Ir2CoNi (space group C2/m), uniaxial [100] strain of +1.5%, laterally clamped by BLYP => net magnetization 0.65 μB per atom
ordered Ga0.5Al0.5N (space group R3m), (10-10)-plane biaxial strain: +1% by PET-OMat-S (machine-learned potential) => atomic volume 11.4 Å^3/atom
RbLiCdO2 (space group P3m1) by PBEsol (remark: doubtful) => static dielectric constant ε_0 11.2
rock-salt NaBr (space group Fm-3m) by LDA => Voigt–Reuss–Hill shear modulus 14.23 GPa, aggregate Young's modulus Y (VRH) 36.27 GPa, second-order elastic constant C11 58.04 GPa, second-order elastic constant C12 11.18 GPa, second-order elastic constant C44 10.07 GPa, isotropic Poisson ratio (VRH) 0.274; vs lab value: shear modulus = 11.6 GPa, Young's modulus = 28 GPa (cubic, 293 K, polycrystal average from single-crystal data), C11 = 38.7 GPa (rock-salt, single crystal, 293 K), C12 = 9.86 GPa (NaCl type, single crystal, 4.2 K), C44 = 9.98 GPa (cubic, single crystal, 300 K), Poisson's ratio = 0.264 (NaCl structure, polycrystal, 298 K, Voigt-Reuss-Hill average of single-crystal constants, from single-crystal elastic constants)
SrCa2Zn2P4 (space group C2/m) by r2SCAN => calculated bandgap energy 0.00 eV
FeSi2 (space group P4_2/mnm) by r2SCAN => mass density 4.274 g/cm3, mean nearest-neighbor separation 2.212 angstrom, lattice parameter a 5.588 angstrom, unit-cell parameter c 2.788 angstrom, mean distance between the silicon site and the 3 closest atoms 2.223 angstrom; vs lab value: FeSi2 (Cmce): density = 4.9 g/cm³ (300 K)
ordered In0.5Al0.25Ga0.25Se (space group P1), (001)-plane biaxial strain: +1.6% by PBEsol => maximum first-shell bond length around gallium 2.459 angstrom, lattice strain Δd/d_0 of the (001) planes -1.342 %
ordered Sn0.8Ge0.2Te (space group R-3m) by MACE-MPA-0 (machine-learned potential) => Voigt–Reuss–Hill shear modulus 22.05 GPa, aggregate Young's modulus Y (VRH) 55.69 GPa, second-order elastic constant C11 67.04 GPa, second-order elastic constant C12 18.37 GPa, second-order elastic constant C13 31.29 GPa, second-order elastic constant C33 56.72 GPa
AuBO2 (space group I-42d) by r2SCAN => density of electronic states g(E) within roughly 0.2 eV on either side of the Fermi level 0.348 states/eV per atom
Nb3TiMo4 (space group P4/mmm) by PBEsol => bulk modulus B_0 220 GPa
CsRbAl2S4 (space group C2), -1% uniaxial strain along [010] by r2SCAN => atomic volume 29.9 Å^3/atom
MgScNO (space group P4/mmm), at 10 GPa by WC => atomic volume 10.1 Å^3/atom
Li7TaO6 (space group R3), uniaxial [0001] strain of +2.4%, laterally clamped by HSE06 => calculated bandgap energy 6.06 eV
Ti2W (space group I4/mmm) by r2SCAN => density of electronic states g(E) within roughly 0.2 eV on either side of the Fermi level 1.592 states/eV per atom, mean Fermi velocity ⟨v_F⟩ 2.804 10⁵ m/s
L10 CoPd by LDA (VWN) => net magnetization 1.11 μB per atom; vs lab value: CoPd (phase not stated): saturation moment per atom = 1.16 μB
Al5P2As3 (space group Cm) by r2SCAN => atomic volume 21.9 Å^3/atom
ZrMoTi2Si4 (space group Pm) by PBEsol => lowest zone-center optical phonon frequency (negative if imaginary) 147.5 cm-1
ZrIr2Ni (space group P4/mmm) by r2SCAN+rVV10 => atomic volume 14.6 Å^3/atom
ordered Mg0.5Zn0.5O (space group R3m), ε_biax = +2% in the (0001) plane, all other strains zero by PBEsol => electron band mass 0.23 m_0
zincblende MgSe, applied [001]–[110] shear of +2.4% by SCAN0 => calculated minimum direct energy gap 4.573 eV; vs lab value: unstrained MgSe (zincblende, F-43m): band gap = 4.0 eV
Rh3Si (space group I4/mcm) by PBEsol => lowest zone-center optical phonon frequency (negative if imaginary) 70.98 cm-1, phonon resistivity ρ_ph perpendicular to c at T = 300 K 52.89 μΩ cm, ρ_c (phonon-limited, 300 K) 47.29 μΩ cm, EPC constant λ 0.432, mean free path of electrons at 300 K 3.565 nm
MnFeB2 (space group Amm2), +4.5% biaxial strain in the (001) plane by HISS (remark: doubtful) => atomic volume 9.4 Å^3/atom
TaNb2Ru6Pt3 (space group C2/m) by r2SCAN => mass density 14.61 g/cm3, mean nearest-neighbor separation 2.742 angstrom, lattice parameter a 9.471 angstrom, b lattice parameter 5.545 angstrom, unit-cell parameter c 6.746 angstrom, cell angle beta (conventional cell) 91.07 degrees
BeNa2I3Br (space group Cm) by SevenNet-l3i5 (machine-learned potential) => heat of formation -1.15 eV per atom